Simulation summary

## Al2CS(11-20) slab [R3m], slab thickness = 3.5 Å
r²SCAN results
theoretical direct gap E_g,dir: 2.292 eV

## Ga2AlAs3(010) slab [Imm2], slab thickness = 18.3 Å
r²SCAN+D3(BJ) results
theoretical direct gap E_g,dir: 1.463 eV

## GaAlNAs(11-20) slab [R3m], slab thickness = 5.3 Å
r²SCAN+rVV10 results
theoretical direct gap E_g,dir: 0.832 eV

## β-plumbous oxide [Pbcm], 2D slab, 2L
r²SCAN results
theoretical direct gap E_g,dir: 3.083 eV
measured: bulk PbO (P4/nmm): smallest direct gap 2.84 eV (300 K, optical absorption)